B20 manganese monosilicide [P2$_1$3]
functional: SevenNet-l3i5 (machine-learned potential)
cell volume per atom: 11.5 A^3/atom
expt.: volume = 11.84 Å³/atom (diffraction)

ordered Ge$_{0.75}$Si$_{0.25}$ [R3m]
functional: GFN1-xTB (tight binding)
cell volume per atom: 23.7 A^3/atom

In$_3$P$_2$As [P3m1], P3m1 chemical order, 33% hetero-pairs
functional: MACE-MPA-0+D3(BJ) (machine-learned potential)
cell volume per atom: 26.8 A^3/atom

orthorhombic GeS [Pnma], -1% uniaxial strain along [010]
functional: rev-vdW-DF2
cell volume per atom: 20.8 A^3/atom
expt.: unstrained GeS (Pnma): volume = 20.48 Å³/atom (diffraction)

VTa$_3$O$_8$ [P2/m], biaxial ε$_∥$ = -2%, (001) plane
functional: DFT-r2SCAN
cell volume per atom: 11.4 A^3/atom

MnCdSe$_2$ [Pm], biaxial ε$_∥$ = +2%, (100) plane
functional: DFT (LDA)
cell volume per atom: 25.6 A^3/atom

TiSnPb$_2$O$_6$ [Pmm2]
functional: SevenNet-0 (machine-learned potential)
cell volume per atom: 15.1 A^3/atom

AgLaOTe [P3m1]
functional: MACE-MPA-0 (machine-learned potential)
cell volume per atom: 25.9 A^3/atom